First-principles data

ZrTiN2O (Cm) (under uniaxial strain of -0.8% in the [100] direction) was studied in DFT (PBEsol), where its distance from Zr to its farthest first-shell neighbor equals 2.443 Å and its mean lateral strain ε_lat equals 0.315 %.

Within TPSS, Sn2ZrTiO6 (Fm-3m) is found to have a volume per atom of 13.2 Å³/atom.

Within DFT (PBE), Y2GeMoS8 (I-4m2) (remark: doubtful) is found to have a harmonic mean of the directional hole effective masses of 1.980 m_0.

Within revPBE, Al2NP (R3m) (biaxially strained by -0.75% in the (0001) plane) is found to have a theoretical electronic band gap of 0.00 eV.

Within PBE+U, manganese dioxide (MnO2) (P42nm) (remark: doubtful) is found to have a CBM effective mass of 0.61 m_0.

Hf2TiNbN4 (Pmn21) (biaxially strained by +2% in the (001) plane) was studied in PET-OMAD-S (machine-learned potential), where its volume per atom equals 10.9 Å³/atom.

double perovskite Cs2CuBiCl6 (at 8 GPa) was studied in PBE+D3, where its lowest optical-branch frequency at the BZ center (negative for an imaginary mode) equals 39.60 cm-1.

Li3Ag (Fm-3m) was studied in MACE-MPA-0 (machine-learned potential), where its volume per atom equals 17.2 Å³/atom.

Zn6PAs3 (R-3m) was studied in PBE+D3(BJ), where its volume per atom equals 19.6 Å³/atom.

Within PET-OMAD-S (machine-learned potential), TiSiC2 (P3m1) is found to have a volume per atom of 11.6 Å³/atom.

Within DFT (PBE), LiNiVO4 (Cmcm) (+3.6% shear strain between [010] and [100]) is found to have a maximum local spin moment of 1.545 μB, an elastic strain energy of 2.162 meV/atom and a shearing stress of 1.796 GPa.

Ti2MoWFe8 (P3m1) was studied in PET-OMat-S (machine-learned potential), where its volume per atom equals 12.3 Å³/atom.

Within DFT (PBE), MnFe2Pt4Ni5 (Pmm2) (biaxially strained by +2% in the (100) plane) is found to have a net magnetization of 1.17 μB/atom.

Within HSE06@PBE, low cristobalite (silica) (+2% [110] uniaxial strain, lateral dimensions fixed) is found to have a theoretical direct band gap of 7.352 eV. In experiments on unstrained SiO2 (P42/mnm), the optical gap is 8.75 eV (single crystal, 290 K, optical absorption threshold).

Within PBEsol+D3, AlGaP2 (P-4m2) is found to have a lowest optical-branch frequency at the BZ center (negative for an imaginary mode) of 111.6 cm-1.

LaMn2Li3 (P6/mmm) (-1.2% uniaxial strain along [1-100]) was studied in DFT (PBEsol), where its lattice parameter along the a axis equals 5.130 Å, its cell parameter along the c axis equals 4.879 Å, its ρ equals 3.993 g/cm³, its mean NN distance equals 2.724 Å, its shortest La–X distance (X in the first shell) equals 2.967 Å and its distance from La to its farthest first-shell neighbor equals 2.978 Å.

Within DFT (PBEsol), CdZnO2 (P3m1) (biaxially strained by -1.5% in the (0001) plane) is found to have a lattice parameter along the a axis of 3.335 Å, a cell parameter along the c axis of 17.12 Å, a ρ of 6.339 g/cm³, a mean NN distance of 2.042 Å, a shortest Cd–X distance (X in the first shell) of 2.158 Å and a distance from Cd to its farthest first-shell neighbor of 2.193 Å.

sphalerite-type cadmium telluride was studied in DFT-LDA, where its enthalpy of formation equals -0.36 eV atom⁻¹. As measured, it has a formation enthalpy of -23 kcal/mol.

Within DFT (r2SCAN), Sr4CuCoN4 (C2/m) is found to have a shortest Co–X distance (X in the first shell) of 1.669 Å and a distance from Co to its farthest first-shell neighbor of 1.669 Å.

Within SevenNet-0 (machine-learned potential), ZrVGe4 (F222) is found to have a lowest optical-branch frequency at the BZ center (negative for an imaginary mode) of 65.82 cm-1.

sodium germanate (Na2GeO3) (Cmc21) (at 15 GPa) was studied in AM05, where its harmonic mean of the directional hole effective masses equals 2.955 m_0.

Within DFT (PBE), EuSnNSb (P3m1) is found to have a net magnetization of 1.74 μB/atom.

AuGaO2 (R3m) was studied in DFT-LDA (remark: doubtful: it includes the strain energy of another functional's geometry), where its enthalpy of formation equals -0.82 eV atom⁻¹.

ScInGaN3 (P3m1) (+2.25% [1-100] uniaxial strain, lateral dimensions fixed) was studied in DFT (PBE), where its theoretical direct band gap equals 0.799 eV.